DFT results

DFT (PBEsol) predicts that tetragonal intermetallic W2IrPt [I4/mmm] has a direction-averaged ρλ of 8.650 10⁻¹⁶ Ω m², an in-plane ρλ product of 7.469 10⁻¹⁶ Ω m², a ρ × λ parallel to the c axis of 12.65 10⁻¹⁶ Ω m², a Hill-averaged Poisson ratio of 0.263, an aggregate compressional wave velocity V_P of 5.370 km/s and a polycrystalline transverse sound velocity of 3.047 km/s. hybrid DFT (HSE06) gives orthorhombic ordered Sn0.125Ge0.25Si0.625 [Pmm2] a calculated smallest direct gap of 0.920 eV. PBEsol+DMFT gives monoclinic RhClBr2 [C2/m] a largest persistent d-electron local moment in the paramagnet of 0.038 Bohr magnetons and a largest instantaneous d-electron local moment of 1.124 Bohr magnetons. PET-OMat-S (machine-learned potential) predicts that cubic CoBa2SbO6 [Fm-3m] (remark: not the ground state) has an elastic modulus C11 of -118.9 GPa, an elastic modulus C12 of 235.7 GPa and an elastic modulus C44 of 89.52 GPa. DFT (PBEsol) predicts that tetragonal B7PSb6 [I-4m2] has an elastic modulus C44 of 108.0 GPa, a Hill-averaged Poisson ratio of 0.184, a calculated Vickers hardness (empirical relation) of 13.52 GPa, an aggregate compressional wave velocity V_P of 6.255 km/s, a polycrystalline transverse sound velocity of 3.893 km/s and an elastic Debye temperature θ_D of 498.6 K. DFT (r2SCAN) predicts that monoclinic ordered Y2NBr0.5Cl2.5 [Cm] has an average distance from Cl to its 3 nearest neighbors of 2.787 Å and an average distance from Br to its 3 nearest neighbors of 2.975 Å. hybrid DFT (HSE06) gives monoclinic ordered Zr0.5Ti0.5Zn5 [C2/m] a calculated band gap E_g of 0.00 eV. DFT (r2SCAN) gives hexagonal magnesium molybdenum nitride (MgMoN2) [P63/mmc] ((11-20) plane strained biaxially by +2.4%) a volume per atom of 10.0 Å^3/atom. As measured, unstrained MgMoN2 (P63/mmc) has a volume of 9.68 Å³/atom (298 K, diffraction). DFT (r2SCAN) gives orthorhombic scandium gallium oxide (ScGaO3) [Pcca] a calculated smallest direct gap of 4.339 eV. Stillinger-Weber (force field) gives trigonal Hg3SSe2 [P3m1] (-0.8% strain applied along the [11-20] axis) (remark: without LO-TO splitting) a highest phonon wavenumber at q = 0 (without LO–TO splitting) of 339 cm-1. PBEsol+D3(BJ) gives tetragonal silver zinc indium selenide (AgZn2InSe4) [I-42m] a frequency of the lowest Γ-point optical mode (negative values denote imaginary frequencies) of 39.86 cm-1. EAM (force field) predicts that hexagonal intermetallic Co4PtNi [P6/mmm] (at 3 gigapascals) has a frequency of the lowest Γ-point optical mode (negative values denote imaginary frequencies) of -95.38 cm-1. AM05 gives rhombohedral intermetallic Ba2NiLi [R3m] a density of states within about 0.2 eV of the Fermi energy of 1.014 states/eV per atom and an average band velocity magnitude at E_F of 2.513 10⁵ m/s. DFT (PBEsol) predicts that orthorhombic ordered HgS0.25Se0.75 [Pmmm] has a volume per atom of 22.2 Å^3/atom. PET-OMat-S (machine-learned potential) predicts that hexagonal intermetallic BaZnGa [P63/mmc] has a heat of formation of -0.32 eV atom⁻¹. HSE06+D3(BJ) gives hexagonal ordered In0.25Al0.75Se [P63mc] a calculated smallest direct gap of 2.476 eV, a directionally averaged hole effective mass (harmonic mean) of 0.413 m0, a Voigt–Reuss–Hill shear modulus of 21.17 GPa, a Hill Young's modulus E_H of 53.00 GPa, an elastic modulus C11 of 95.44 GPa and an elastic modulus C12 of 27.91 GPa. hybrid DFT (HSE06) predicts that hexagonal close-packed Ru (+1.5% strain applied along the [11-20] axis) has a frequency of the lowest Γ-point optical mode (negative values denote imaginary frequencies) of 211.5 cm-1. HSE06+BSE predicts that cyclohexasulfur (S) (at 1 gigapascals) has a binding energy of the lowest zero-momentum exciton of 0.667 eV and an index of refraction at 589 nm (excitons included) of 2.536. In experiments on S (Fddd) at ambient pressure, the refractive index is 2.038 (native sulphur). DD-r2SCANH gives monoclinic IO2F [Cc] ((010) plane strained biaxially by +1%) a calculated smallest direct gap of 4.560 eV. r2SCAN+D3(BJ) predicts that triclinic SiAsS [P-1] (+1.2% strain applied along the [100] axis) has a volume per atom of 23.2 Å^3/atom. PET-MAD-S 1.6 (machine-learned potential) predicts that tetragonal cadmium indium tin arsenide (CdIn2SnAs4) [I-42m] has a Voigt–Reuss–Hill shear modulus of 22.25 GPa, a Hill Young's modulus E_H of 58.63 GPa, an elastic modulus C11 of 71.89 GPa, an elastic modulus C12 of 44.59 GPa, an elastic modulus C13 of 44.68 GPa and an elastic modulus C33 of 71.12 GPa. DFT (r2SCAN) predicts that trigonal intermetallic Pt3CuAl2 [P3m1] ((0001) plane strained biaxially by +2.4%) has a calculated band gap E_g of 0.00 eV. rVV10 predicts that trigonal Al3Ga3TeSe2S3 [P31m] (+2% biaxial strain in (0001), no Poisson relaxation) (remark: without LO-TO splitting) has a highest phonon wavenumber at q = 0 (without LO–TO splitting) of 382 cm-1. PET-MAD-S 1.6 (machine-learned potential) predicts that tetragonal intermetallic Ag2CuAl [P4mm] (remark: doubtful: it relaxed to a cell whose proportions differ from the given one's by over 8%) has a Voigt–Reuss–Hill shear modulus of 32.99 GPa, a Hill Young's modulus E_H of 88.96 GPa, an elastic modulus C11 of 140.8 GPa, an elastic modulus C12 of 70.38 GPa, an elastic modulus C13 of 91.95 GPa and an elastic modulus C33 of 99.35 GPa. DFT (r2SCAN) gives Cs3K2AuSb2 [R-3m] (+2.4% biaxial strain in the (0001) plane, other dimensions held) a strain energy of 5.884 meV atom⁻¹ and a mean in-plane normal stress in the tension-positive convention of 0.893 GPa. DFT (PBEsol) predicts that trigonal indium gallium aluminum arsenide (InGaAlAs3) [P3m1] has an elastic modulus C33 of 129.9 GPa, an elastic modulus C44 of 30.89 GPa, a Hill-averaged Poisson ratio of 0.270, a calculated Vickers hardness (empirical relation) of 5.297 GPa, an aggregate compressional wave velocity V_P of 4.755 km/s and a polycrystalline transverse sound velocity of 2.668 km/s. MS-PBEl predicts that cubic indium tantalum oxide (InTaO4) [F-43m] has a calculated smallest direct gap of 4.513 eV. SevenNet-0+D3(BJ) (machine-learned potential) predicts that SiO2 [C2] has a volume per atom of 15.0 Å^3/atom. Experimentally, SiO2 (P3121) has a volume of 12.58 Å³/atom (diffraction). DFT (r2SCAN) predicts that tetragonal magnesium rhodium nickel carbide (MgRhNi2C) [P4/mmm] (lattice fixed to that of MgCoNi2C) has a density of states within about 0.2 eV of the Fermi energy of 0.377 states/eV per atom, a maximum site-projected spin moment of 0.000 Bohr magnetons, a Drude ħω_p (rms average over x, y and z) of 3.910 eV, a bare in-plane plasma frequency ω_p,ab of 3.517 eV, a free-carrier plasma energy in the c direction of 4.597 eV and a direction-averaged ρλ of 14.65 10⁻¹⁶ Ω m². PET-MAD-S 1.6 (machine-learned potential) predicts that tetragonal ordered Hf0.25Zr0.75GaSb [I4mm] has a heat of formation of -0.51 eV atom⁻¹. DFT (PBEsol) predicts that orthorhombic AgSbS [Pnma] has a compression modulus of 50 GPa. DFT (PBEsol) predicts that orthorhombic ordered Hf0.5Zr0.5Au [Pmmm] has a frequency of the lowest Γ-point optical mode (negative values denote imaginary frequencies) of 71.32 cm-1, an EPC constant λ of 0.853 and a conduction-electron mean free path at room temperature of 3.208 nm.